NbMoSe4 (Cm), sheet, 2 layers
functional: PBE+D3(BJ)
mean nearest-neighbour distance: 2.547 Å
separation of the outermost nuclei along the surface normal: 9.649 Å
mean interlayer distance: 6.222 Å

aluminum arsenide (AlAs), (110) facet, 4.1 Å film
functional: HSE06@PBE
theoretical minimum direct band gap: 2.838 eV
experiment: bulk AlAs (F-43m): smallest direct gap 2.9 eV (300 K)

NaLiCO3 (C2/m)
functional: PBE+D4
theoretical band gap: 4.40 eV

ordered Cd0.5Zn0.25Hg0.25S0.25Se0.75 (Pm, no. 6)
functional: Stillinger-Weber (force field)
average volume per atom: 25.7 Å³ per atom

InGa7N8 (P3m1), neutral In-on-Ga antisite (site 7 of 7), 48-atom cell, from the pure elements
functional: LDA
defect formation energy: 1.47 eV

Hf4AgIn(100) surface (C2/m, no. 12), 11.6 Å film
functional: rSCAN
remark: doubtful: it includes the strain energy of another functional's geometry
surface energy per unit area: 2.81 J m-2

TiSi2O6 (C2, no. 5), N_O defect (site 3 of 3), 1 in 24
functional: HSE06
remark: doubtful
theoretical largest energy gap near the Fermi level: 2.481 eV

lithia (Li2O) (Fm-3m, no. 225)
functional: rigid-ion Morse (force field)
average volume per atom: 8.2 Å³ per atom
experiment: volume 8.22 Å³/atom (diffraction)

L10 iron palladium(110) surface (P4/mmm, no. 123), 3.8 Å film
functional: CHGNet 0.3.0 (machine-learned potential)
surface energy per unit area: 0.97 J m-2

ordered Hf0.75Ti0.25N (Pm-3m, no. 221), v_N (q = 0) defect (next to 4 Hf and 2 Ti), 32-atom cell
functional: PBE
density of states N(E) averaged over approximately EF ± 0.4 eV: 0.392 states/eV per atom

hafnium disulphide (HfS2) (P63/mmc, no. 194), atomically thin sheet, 2 layers
functional: PBEsol
electron affinity: 6.17 eV

Fe2PtNi3(110) surface (P4/mmm, no. 123), 3.6 Å film
functional: PBEsol
surface energy per unit area: 2.46 J m-2